Simulation summary

When TiVO4 in Cmmm, No. 65 is calculated with RPBE, the volume is 10.6 Å3/atom.

When GeSiO4 in Cmmm, No. 65 (uniaxial [010] strain of +1%) is calculated with DFT-LDA, the volume is 8.5 Å3/atom.

In the lab, InP (F-43m) shows a volume of 25.41 Å³/atom (diffraction). We ran GFN1-xTB (tight binding) on zinc-blende InP and found that its volume is 26.7 Å3/atom.

When SiSn in P6_3mc, No. 186 is calculated with GFN1-xTB (tight binding), the volume is 27.5 Å3/atom.

We ran GGA-PBE on LiB in P6_3/mmc, No. 194 and found that its volume is 10.8 Å3/atom.

When CuMnSb in I-4m2 (+1.5% biaxial strain in the (110) plane) is calculated with GGA-PBEsol, the volume is 18.0 Å3/atom.

When NaBi in P4/mmm, No. 123 (P = 1 GPa) is calculated with revPBE, the volume is 29.0 Å3/atom.

When Cs2AuPI6 in P4/mmm is calculated with MACE-MPA-0 (machine-learned potential), the volume is 40.2 Å3/atom.

We ran rev-vdW-DF2 on TaSnPtS6 in P3m1, No. 156 and found that its volume is 20.4 Å3/atom.

We ran PET-OMat-S (machine-learned potential) on La2FeCoSi2 in P-4m2 (-0.75% biaxial strain in the (001) plane) and found that its volume is 19.7 Å3/atom.

When ZrGeSiO6 in P2, No. 3 is calculated with MACE-MPA-0 (machine-learned potential), the volume is 18.7 Å3/atom.

We ran GGA-PBE on NbP in I41md (-1.5% uniaxial strain along [001]) and found that its volume is 15.9 Å3/atom.

We ran MACE-MPA-0 (machine-learned potential) on CePbGa2O6 in R32, No. 155 (uniaxial [0001] strain of -0.75%) and found that its volume is 12.1 Å3/atom.

When Ta5NbN6 in Cm, No. 8 (uniaxial [100] strain of +3%) is calculated with r2SCAN meta-GGA, the volume is 11.6 Å3/atom.

We ran GGA-PBE on Sr4Mn5As5 in Amm2, No. 38 and found that its volume is 23.1 Å3/atom.

In experiments on BaTiO3 (Amm2), the volume is 12.85 Å³/atom (diffraction). When BaTiO3 in Amm2, No. 38 is calculated with GGA-PBE, the volume is 13.5 Å3/atom.

We ran GGA-PBE on BiRuO3 in R3c, No. 161 and found that its volume is 12.3 Å3/atom.

When RuCu2Al6 in I4/mmm, No. 139 (ε_biax = +3% in the (001) plane) is calculated with PET-OMAD-S (machine-learned potential), the volume is 16.5 Å3/atom.

Experimentally, unstrained Fe (Im-3m) has a volume of 11.78 Å³/atom (298 K, diffraction). We ran GGA-PBE on hcp Fe (uniaxial [11-20] strain of +3%) (remark: doubtful) and found that its volume is 10.3 Å3/atom.

In the lab, ZnGeAs2 (I-42d) shows a volume of 22.40 Å³/atom (diffraction). When ZnGeAs2 in R3m, No. 160 is calculated with SevenNet-l3i5 (machine-learned potential), the volume is 23.8 Å3/atom.

We ran CHGNet 0.3.0 (machine-learned potential) on Cd3S2Te in P3m1, No. 156 (ε_biax = -3% in the (0001) plane) and found that its volume is 28.5 Å3/atom.

When ZrReS2Te2 in P-6m2, No. 187 (P = 0.5 GPa) is calculated with rev-vdW-DF2, the volume is 22.4 Å3/atom.

Experimentally, unstrained ZrTiSe4 (P2/m) has a volume of 23.13 Å³/atom (diffraction). We ran PBE+D3(BJ) on ZrTiSe4 in P2/m, No. 10 (ε_biax = +1.5% in the (100) plane) and found that its volume is 22.9 Å3/atom.

We ran DFT-LDA on Ge2As2Te5 in P-3m1 (-1.6% biaxial strain in the (0001) plane) and found that its volume is 25.4 Å3/atom.